Calculated properties

CrPSe$_{4}$, free-standing 2D crystal, +1.5% biaxial strain in its plane
functional: DFT-LDA
largest spin moment on one atom: 3.162 μB

thortveitite-type manganous pyrophosphate
functional: hybrid DFT (HSE06)
calculated band gap: 4.41 eV

Si$_{2}$VMo$_{2}$N$_{5}$ in R3m, no. 160
functional: DFT (PBE)
density of states within about 0.2 eV of the Fermi level: 0.438 states/eV per atom

MgMn$_{6}$Sn$_{6}$ in P6/mmm, no. 191, spins alternating (10-11) planes
functional: DFT (PBEsol)
density of states within about 0.4 eV of the Fermi level: 0.792 states/eV per atom
largest spin moment on one atom: 2.750 μB
energy relative to the ferromagnetic start: 91.14 meV per Mn atom
observed: MgMn6Sn6 (P6/mmm): ordered moment = 2.32 μB (powder, for Mn, 2 K, neutron diffraction)

Ga$_{4}$SnO$_{8}$ in C2/m, no. 12
functional: MACE-MPA-0 (machine-learned potential)
remark: without LO-TO splitting
highest zone-center phonon: 708 cm⁻¹

ordered Ga$_{0.5}$Al$_{0.5}$N in R3m, no. 160, -0.75% uniaxial strain along [11-20]
functional: DFT (PBEsol)
lattice constant a: 3.139 Å
lattice constant c: 15.38 Å
density: 4.759 g/cm³
mean distance to the nearest neighbour: 1.903 Å
shortest distance from Ga to its first shell of neighbours: 1.932 Å
longest distance from Ga to its first shell of neighbours: 1.956 Å

TiWAl2 in Pmmm
functional: DFT (r2SCAN)
longest distance from Ti to its first shell of neighbours: 2.846 Å

AsNbO$_{4}$ in P-1, no. 2
functional: DFT (PBEsol)
remark: without LO-TO splitting
highest zone-center phonon: 904 cm⁻¹

zinc(II) oxide in P4$_{2}$/mnm, no. 136, +3% biaxial strain in the (001) plane
functional: revPBE+D3(BJ)
volume: 13.0 Å³ per atom
observed: unstrained ZnO (P63mc): volume = 11.90 Å³/atom (298 K, diffraction)

Hf3WTi2N6 in C2/m
functional: DFT (r2SCAN)
density: 11.65 g/cm³
mean distance to the nearest neighbour: 2.171 Å
lattice constant a: 9.847 Å
lattice constant b: 4.403 Å
lattice constant c: 6.231 Å
β of the conventional cell: 108.4 °

PbGe7 in Pmm2
functional: DFT (r2SCAN)
volume: 24.9 Å³ per atom

In$_{2}$NAs in P3m1, no. 156, on the lattice of In2NP
functional: DFT-LDA
lowest optical phonon at the zone centre (negative if imaginary): 35.12 cm⁻¹